Sc3TlIn2Te6 in C2/m; WC (remark: doubtful: it includes the strain energy of another functional's geometry); energy of mixing from ScInTe2 and ScTlTe2 in the R-3m structure: 0.831 meV/atom
MgCd2AsClI2 in Pm, on the lattice of MgZn2AsClI2; LDA; theoretical smallest direct gap: 0.597 eV
CsCuC2 in P4/mmm; LDA (remark: without LO-TO splitting); highest zone-center phonon: 1997 cm⁻¹; vs measured: CsCuC2 (P42/mmc): highest zone-centre phonon 1945 cm⁻¹ (powder, Raman)
AuCu4 in I4/mmm; r²SCAN; formation energy: 0.01 eV per atom
BeZnGe2As4 in I-42m; r²SCAN; density: 5.120 g/cm³; mean distance to the nearest neighbour: 2.321 Å; lattice constant a: 5.537 Å; lattice constant c: 10.99 Å; mean distance from the Ge site to its 4 nearest neighbours: 2.453 Å
Pb4Se2STe in Cmmm; HSE; theoretical band gap: 0.71 eV
RbKMgH4 in I4mm; PBEsol+D4; theoretical band gap: 3.26 eV
Mg2Y3Li in P4/mmm; r²SCAN; volume: 27.3 Å³ per atom
BaCdGe in P63/mmc; OFR2 (remark: doubtful: it includes the strain energy of another functional's geometry); formation energy: -0.54 eV per atom
BaLaZn2Sn2 in P-3m1, in the unit cell of BaSrZn2Sn2; vdW-DF3-opt2; density of states within about 0.2 eV of the Fermi level: 0.490 states/eV per atom
MgHg3S4 in C2/m; HSE; density: 7.194 g/cm³; mean distance to the nearest neighbour: 2.479 Å; lattice constant a: 13.31 Å; lattice constant b: 3.910 Å; lattice constant c: 6.779 Å; β of the conventional cell: 99.36 °
Pt2Cu5Ni in I4/mmm, +2% biaxial strain in the (100) plane; r²SCAN; volume: 12.7 Å³ per atom
CsRbLi2S2 in P4mm; LDA; volume: 22.7 Å³ per atom
SrPtZn2 in R-3m, in the unit cell of SrPtAl2; HISS; theoretical band gap: 0.00 eV
BaSrAl4O8 in P-31m; MACE-MPA-0 (machine-learned potential); bulk modulus: 94 GPa
Hf2SnS6 in P-3m1, external pressure of 0.5 GPa; HSE06+D3; theoretical smallest direct gap: 2.591 eV
Mo2AlSb3 in P-4m2; r²SCAN; density: 8.228 g/cm³; mean distance to the nearest neighbour: 2.803 Å; lattice constant a: 3.851 Å; lattice constant c: 7.948 Å; mean distance from the Mo site to its 9 nearest neighbours: 2.852 Å
GaAlAsSb in R3m, (0001) biaxial strain, ε = -1%; LAK (remark: doubtful: so small a gap may close between the k-points); theoretical band gap: 0.03 eV
Zn3CdSSe2Te in Cm; DD-r2SCANH; theoretical band gap: 2.12 eV
Hf2V3Co in R-3m, -1% uniaxial strain along [11-20]; r²SCAN; mean transverse strain: 0.339 %
ordered Sc0.75Al0.25N in Pmmn; r²SCAN; lowest optical phonon at the zone centre (negative if imaginary): -99.19 cm⁻¹
RaPbTeO6 in P312; r²SCAN; static dielectric constant: 10.7
BeGaAlSe4 in I-4, -0.8% biaxial strain in the (001) plane; r²SCAN (remark: without LO-TO splitting); highest zone-center phonon: 478 cm⁻¹
Al2CTe in I-42d; rMS-RPBEl; hole mass (harmonic mean over directions): 0.426 m_e